DFT results

## TiNiAl2 (I4/mmm)
DFT-PBEsol results
remark: doubtful
volume: 13.7 Å³ per atom

## As1 Zn1 (#61), -1.2% uniaxial strain parallel to [010]
PET-OMat-S (machine-learned potential) results
volume: 20.0 Å³ per atom
experimental value: unstrained As1 Zn1 (Pbca): volume 19.49 Å³/atom (300 K, diffraction)

## Hf1 Mo4 Nb1 Ru2 (#123)
DFT-r2SCAN results
volume: 15.9 Å³ per atom

## cubic GaAs
DFT (LDA) results
volume: 22.2 Å³ per atom
experimental value: volume 22.59 Å³/atom (diffraction)

## N1 Ru1 W1 (#129), -1.2% uniaxial strain parallel to [100]
DFT-r2SCAN results
volume: 11.4 Å³ per atom

## ordered Hf₀.₅Zr₀.₅O₂ (#50)
PET-OMAD-S (machine-learned potential) results
volume: 11.0 Å³ per atom

## Au1 Cu1 In8 (#21), -4.5% biaxial strain parallel to (001)
DFT-PBEsol results
volume: 22.5 Å³ per atom

## hcp Pd (#194), under 6 GPa
DFT-PBEsol results
volume: 14.3 Å³ per atom
experimental value: Pd (Fm-3m) at ambient pressure: volume 14.71 Å³/atom (diffraction)

## N5 Ta3 Zr2 (#166), under 20 GPa
MACE-MPA-0 (machine-learned potential) results
volume: 10.8 Å³ per atom

## N2 Nb1 Ti1 (#12), -0.8% uniaxial strain parallel to [100]
PET-OMAD-S (machine-learned potential) results
volume: 9.9 Å³ per atom

## Al2 Bi1 Lu1 O6 (#225), under 3 GPa
DFT-r2SCAN results
volume: 10.0 Å³ per atom

## O6 Sn1 Ti2 (#21)
rigid-ion Morse (force field) results
volume: 20.7 Å³ per atom